YSc2InN4 in #74, lead substituting for indium (Pb_In), substituted fraction x = 1/4
functional: HSE06
calculated width of the largest electronic gap close to EF: 0.819 eV
calculated E_gap (HOMO-LUMO): 0.000 eV

Hf3Sn2S5Se5 in #156, indium substituting for tin (In_Sn) (site 2 of 2), substituted fraction x = 1/6
functional: r2SCAN
remark: doubtful: the moment doesn't fit the electron count, so bands are partly filled on this k-mesh
calculated width of the largest electronic gap close to EF: 0.461 eV
calculated E_gap (HOMO-LUMO): 0.000 eV

ScGa2Al3N6 in #156
functional: GW (G0W0 from HSE06)
calculated width of the largest electronic gap close to EF: 4.492 eV
calculated E_gap (HOMO-LUMO): 4.492 eV

X1-lanthanum oxyorthosilicate, barium substituting for lanthanum (Ba_La) (7-fold site), substituted fraction x = 1/8
functional: PBEsol
calculated width of the largest electronic gap close to EF: 4.501 eV
calculated E_gap (HOMO-LUMO): 0.000 eV
experiment: La2SiO5 (P21/c): optical gap = 4.94 eV (undoped, indirect Tauc plot, diffuse reflectance)

cadmium stannate (Cd2SnO4) in #55, silver substituting for cadmium (Ag_Cd), substituted fraction x = 1/8
functional: HSE06
calculated width of the largest electronic gap close to EF: 1.709 eV
calculated E_gap (HOMO-LUMO): 1.709 eV
net magnetic moment of the simulation cell (spin only): 1 μB
maximum spin magnetic moment on a single atom: 0.485 μB

strontium peroxide (SrO2) in #63
functional: PBE0
calculated width of the largest electronic gap close to EF: 5.187 eV
calculated E_gap (HOMO-LUMO): 5.187 eV

Cd6SSe2Te3 in #8, neutral selenium vacancy defect (Vac_Se) (site 2 of 2), 36-atom supercell
functional: PBEsol
calculated width of the largest electronic gap close to EF: 0.695 eV
calculated E_gap (HOMO-LUMO): 0.695 eV

KNaLi2S2 in #99
functional: HSE06
calculated width of the largest electronic gap close to EF: 3.745 eV
calculated E_gap (HOMO-LUMO): 3.745 eV

P4N6O in #58, antimony substituting for nitrogen (Sb_N) (3-fold site), substituted fraction x = 1/24
functional: HSE06
calculated width of the largest electronic gap close to EF: 4.177 eV
calculated E_gap (HOMO-LUMO): 4.177 eV

Y11ErO18 in #157
functional: PBEsol
remark: doubtful
calculated width of the largest electronic gap close to EF: 2.739 eV

SrNb2V2O11 in #8, tin substituting for vanadium (Sn_V) (site 1 of 2), substituted fraction x = 1/4
functional: HSE06
calculated width of the largest electronic gap close to EF: 2.090 eV
calculated E_gap (HOMO-LUMO): 2.090 eV
net magnetic moment of the simulation cell (spin only): 1 μB
maximum spin magnetic moment on a single atom: 0.854 μB
experiment: undoped SrNb2V2O11 (Cm): band gap = 2.01 eV (powder, UV-vis diffuse reflectance)

AgC2N2H4S in #2
functional: HSE06
calculated width of the largest electronic gap close to EF: 4.303 eV
calculated E_gap (HOMO-LUMO): 4.303 eV